According to B3LYP, C14 ZrAl2 (space group P63/mmc) has an average volume per atom of 17.9 A^3/atom.

At the HSE06 level, hematite (diiron trioxide) shows an average volume per atom of 10.0 A^3/atom. Experiment gives Fe2O3 (R-3c) a volume of 10.06 Å³/atom (diffraction).

At the BEEF-vdW level, ottemannite ditin trisulfide (space group Pnma, orthorhombic) shows an average volume per atom of 26.1 A^3/atom. When it is measured, the volume is 23.28 Å³/atom (diffraction).

According to HSE06+D3, pyrite-type nickel disulphide (space group Pa3̄, cubic) (remark: D3 may have made this false) has an average volume per atom of 15.1 A^3/atom. Experiment gives it a volume of 15.24 Å³/atom (135 K, diffraction).